DFT results

[r²SCAN] KNa₂CuO₂ [#107]: average volume per atom = 16.8 A^3/atom
[r2SCAN+U] wolframite-type MgWO₄: bulk modulus B = 150 GPa [measured: bulk modulus = 160 GPa (wolframite, powder, high-pressure x-ray diffraction)]